Calculated properties

At the r2SCAN-L level, a neutral Sr vacancy (14-fold site) in Sr5Al6 (space group P-6m2) (periodic cell with 33 atoms) shows a density of states within about 0.4 eV of the Fermi energy of 0.638 states/eV per atom.

According to HSE06, a Zn atom occupying a W lattice site in D019 WCo3 (16.7% Zn doping) has a density of states within about 0.4 eV of the Fermi energy of 0.366 states/eV per atom, a spin polarisation in the vicinity of the Fermi level of 24.66 %, a total spin magnetic moment of the cell of 18.4 μB and a largest single-site spin moment (m_max) of 1.488 μB.

At the r2SCAN level, a neutral Nb-on-Hf antisite defect in Hf2NbC3 (space group P-3m1) (periodic cell with 24 atoms) shows a density of states within about 0.4 eV of the Fermi energy of 0.244 states/eV per atom.

At the rev-vdW-DF2 level, a Se atom occupying a C lattice site (next to 6 Ta) in Ta2Nb3C2N3 (space group P3m1) (1 of 8 replaced) shows a density of states within about 0.4 eV of the Fermi energy of 0.402 states/eV per atom.

According to HSE06, a N atom occupying a C lattice site in MgTi2C (space group R-3m) (1 of 7 replaced) has a density of states within about 0.4 eV of the Fermi energy of 0.400 states/eV per atom.

At the PBEsol level, NbV2 (space group P63/mmc) shows a density of states within about 0.4 eV of the Fermi energy of 1.014 states/eV per atom.

According to r2SCAN-L, Nb6CP2 (space group C2/m) has a density of states within about 0.4 eV of the Fermi energy of 0.466 states/eV per atom.

According to r2SCAN, a neutral C interstitial in TaTi3C4 (space group Cmmm) (periodic cell with 32 atoms) has a density of states within about 0.4 eV of the Fermi energy of 0.234 states/eV per atom.

At the r2SCAN+rVV10 level, a Rh atom occupying a Pt lattice site (next to 12 Pt) in Pt7Cu (space group Fm-3m) (1 of 28 replaced) shows a density of states within about 0.4 eV of the Fermi energy of 1.123 states/eV per atom.

According to PBEsol, Zr3W3Al2C4 (space group P-3m1) has a density of states within about 0.4 eV of the Fermi energy of 0.374 states/eV per atom.

According to PBEsol, a neutral N vacancy in HfZrSnN (space group P-6m2) (periodic cell with 32 atoms) has a density of states within about 0.4 eV of the Fermi energy of 0.463 states/eV per atom.

According to optB88-vdW, a Ge atom occupying a Sn lattice site in Pd5SnP (space group P4/mmm) (1 of 4 replaced) has a density of states within about 0.4 eV of the Fermi energy of 0.410 states/eV per atom.

According to HSE06, BaCa2LaAg4 (space group R-3m) has a density of states within about 0.4 eV of the Fermi energy of 0.594 states/eV per atom.

According to PBEsol, TmAgSe2 (space group P212121) has a density of states within about 0.4 eV of the Fermi energy of 1.811 states/eV per atom, a spin polarisation in the vicinity of the Fermi level of -76.40 % and a largest single-site spin moment (m_max) of 1.536 μB.

According to LDA, Y6As2Sb3Bi (space group P-1) has a density of states within about 0.4 eV of the Fermi energy of 0.159 states/eV per atom.

At the OFR2 level, L12 NbRh3 shows a density of states within about 0.4 eV of the Fermi energy of 0.616 states/eV per atom.

According to HLE17, CaCu2Au2Al8 (space group C2/m) has a density of states within about 0.4 eV of the Fermi energy of 0.255 states/eV per atom.

At the HSE06 level, Nb9Pd26Ge (space group I4/mmm) shows a density of states within about 0.4 eV of the Fermi energy of 0.364 states/eV per atom.

At the AM05 level, Zn3Al (space group I4/mmm) shows a density of states within about 0.4 eV of the Fermi energy of 0.320 states/eV per atom.

At the PBEsol level, BaCa2RuFe2O9 (space group P3m1) shows a density of states within about 0.4 eV of the Fermi energy of 0.414 states/eV per atom, a spin polarisation in the vicinity of the Fermi level of 21.11 %, a maximum phonon frequency at Γ (simulation cell) of 656.5 1/cm and a largest single-site spin moment (m_max) of 2.835 μB.

According to HSE06, ZrNbMoN3 (space group P-3m1) has a density of states within about 0.4 eV of the Fermi energy of 0.318 states/eV per atom.

At the WC level, Cu3Au-type PtCu3 shows a density of states within about 0.4 eV of the Fermi energy of 0.489 states/eV per atom.

At the HSE06 level, a neutral Cu vacancy in Sc8PdCu2 (space group C2/m) (33-atom cell) shows a density of states within about 0.4 eV of the Fermi energy of 0.661 states/eV per atom.

At the AM05 level, V5S8 (space group C2/m) shows a density of states within about 0.4 eV of the Fermi energy of 0.810 states/eV per atom, a spin polarisation in the vicinity of the Fermi level of 11.11 % and a largest single-site spin moment (m_max) of 1.641 μB. When it is measured, the ordered moment is 1.5 μB (for V, neutron diffraction).